Q: What does r²SCAN give for RbLaIn₂Cl₆ (R3) (+1.6% isotropic strain within the (101̄0) plane)?
A: The cell volume per atom is 36 A^3/atom.

Q: What does HSE06 give for LiC₂O₂ (C2/m)?
A: The cell volume per atom is 11 A^3/atom.

Task: estimate the r2SCAN+SOC result for TiRhPtIn (I-4m2).
Answer: cell volume per atom 16 A^3/atom

Q: What does r²SCAN give for In₂GaP₃ (I4̄m2) (-0.75% isotropic strain within the (001) plane)?
A: The cell volume per atom is 24 A^3/atom.

Q: What does PBEsol give for K₂NaLiTeSe (I2₁2₁2₁)?
A: The cell volume per atom is 29 A^3/atom.

Task: estimate the OFR2 result for Ti₄TaC₄ (I4/m).
Answer: cell volume per atom 11 A^3/atom

Task: estimate the PBEsol result for AgCuIn2Te4 (I-4) (at 4 GPa).
Answer: cell volume per atom 29 A^3/atom

Q: What does r2SCAN+SOC give for TiNbPd₄ (Pmmm)?
A: The cell volume per atom is 15 A^3/atom.

Task: estimate the r²SCAN result for SrAgBi (Cmc2₁).
Answer: cell volume per atom 30 A^3/atom
Experimentally, SrAgBi (P63/mmc) has a volume of 29.10 Å³/atom (diffraction).

Task: estimate the SevenNet-l3i5 (machine-learned potential) result for rocksalt indium nitride (uniaxial [110] strain of +1.5%).
Answer: cell volume per atom 13 A^3/atom
Experiment gives unstrained InN (P63mc) a volume of 15.39 Å³/atom (diffraction).

Task: estimate the GAM result for BaZn2AlSn (Fmm2).
Answer: cell volume per atom 25 A^3/atom

Task: estimate the MS1 result for hafnium silicate (I4₁/amd).
Answer: cell volume per atom 11 A^3/atom
Experiment gives it a volume of 10.73 Å³/atom (diffraction).